layered hexagonal phase of GaN with a lutetium cation fraction of 8.33%, constrained to stay flat, epitaxially strained to the (0001) plane of the wurtzite phase at -1% biaxial strain, single Ga44Lu4N48 SQS by HSE06 on r2SCAN+rVV10 geometries (remark: not checked against measurements) => energy relative to the wurtzite film 563.4 meV per formula unit
diamond-cubic Ge (Fd-3m), Pt on Ge's site, net spin 1 μB at charge -1 and 0 μB at charge -2 by DFT (r2SCAN) (remark: the spin is unsure; one charge would lose its carrier to a band; such values missed their lab check) => relaxation energy (charge -1, from the geometry of charge -2) 0.05 eV, Huang Rhys factor (charge -1, from the geometry of charge -2) 4.8, effective phonon energy (charge -1, along the -1/-2 configuration coordinate) 10 meV, relaxation energy (charge -2, from the geometry of charge -1) 0.06 eV, Huang Rhys factor (charge -2, from the geometry of charge -1) 5.1, effective phonon energy (charge -2, along the -1/-2 configuration coordinate) 11 meV
O(2×1)/Mo(110) with threefold-hollow adsorption at θ_O = 0.5, surface Mo atom (bonded to O and 10 Mo, and to N of the adsorbate; 1.0 Å below the adsorbate-free surface's top heavy atom) beside intact adsorbed aniline, θ = 0.89 nm⁻² by r2SCAN on r2SCAN+rVV10 geometries => Bader charge of Mo (ground state) 0.51 e, Bader charge of Mo (with the core hole, counting its charge) 0.08 e
polar orthorhombic (Pca21) ZrO2 with Be on 6.25% of the cation sites and compensating vacancies on 3.12% of the O sites, stress-free, one quasi-random Zr30Be2O62 cell, uniform polarization reversal with oxygen crossing the cation planes, through Pbcm by DFT (PBEsol) (remark: not checked against measurements) => switching barrier 128.9 meV per formula unit, energy of the reversed state relative to the start, with the dopants left in place 13.8 meV per formula unit, spontaneous polarization (half the charge switched along c) 68.1 μC/cm²
4H-silicon carbide, Ga-for-Si substitution (GaSi), 4H polytype, charge 0, spin 1/2, on the hexagonal site of Si, about C1 symmetry, nucleus: Ga with 4 C at 1.98 to 2.06 Å, part of the defect, 2.06 Å from the atom with the most spin by PBEsol on HSE06 geometries (remark: the isotropic part lacks core polarization) => isotropic ⁶⁹Ga hyperfine coupling a -35.5 MHz, axial ⁶⁹Ga hyperfine coupling b (A∥ = a + 2b) 13.9 MHz
orthorhombic Ni3Lu2Si5 (Ibam, no. 72), c < a < b setting by DFT (r2SCAN) => lattice constant a 9.514 Å, lattice constant b 10.860 Å, lattice constant c 5.557 Å [measured: a = 9.604, b = 11.014, c = 5.512 Å (powder, X-ray diffraction, on the paper's own axes)]
the reaction Ti(NH3)I4* → Ti(NH3)I3* + I* on N/Ti-terminated TiN(100) by rev-vdW-DF2 (remark: this method missed its lab check) => activation barrier from the adsorbed reactant 0.51 eV
RuO4 adsorbed on bare β-Mo2N(001), coverage 0.69 per nm², intact by r2SCAN+rVV10 (remark: partly dissociated, with a bond stretched by over 18%; the surface is metastable, as it has a lower form) => net Bader charge on the adsorbate -2.65 e, work function change on adsorption 0.73 eV
charge-compensated Ca-doped tetragonal HfO2 (P42/nmc) with Ca on 3.12% of cation sites and vacancies on 1.56% of O sites, in-plane lattice fixed to the polar phase's (001) plane at 0% biaxial strain, most stable orientation of this phase, one Hf31CaO63 special quasirandom structure by DFT (PBEsol) (remark: not checked against measurements) => calculated band gap (counting any defect levels) 4.16 eV
amorphous indium gallium oxide with an atomic In:Ga ratio of 3:1, H atom (of a hydroxyl; nearest O at 1.002 and 1.61 Å; its O has In at 2.14 Å (which has 5 O), In at 2.21 Å (5 O), In at 2.54 Å (6 O)) at interstitial H (charge -1; as a hydroxyl; nearest metals In at 2.4 Å, In at 2.5 Å, In at 2.6 Å, Ga at 2.9 Å and In at 2.9 Å) by HSE06 on r2SCAN geometries (remark: such values missed their lab check, which had only other elements; a learned potential made the glass; it may ionize in a larger cell; metals trap two of the electrons, and in HSE06 such forms are almost never as stable as charge +1) => quadrupole coupling C_Q of ²H 0.184 MHz, field-gradient asymmetry η 0.10
B4 ZnO with 8.33% Se occupancy of the anion site, no applied stress or strain, modeled with a Zn48O44Se4 cell by DFT (PBEsol) (remark: not checked against measurements) => longitudinal sound speed along c at open circuit 6.19 km/s
SiCl2 adsorbed on tetragonal MoSi2(110) with mixed Mo/Si termination by rev-vdW-DF2 => zero-point energy change on adsorption 0.04 eV, net Bader charge on the adsorbate -0.20 e, work function change on adsorption (one adsorbate per 1.25 nm²) 0.34 eV, highest harmonic wavenumber of the adsorbate 511 cm-1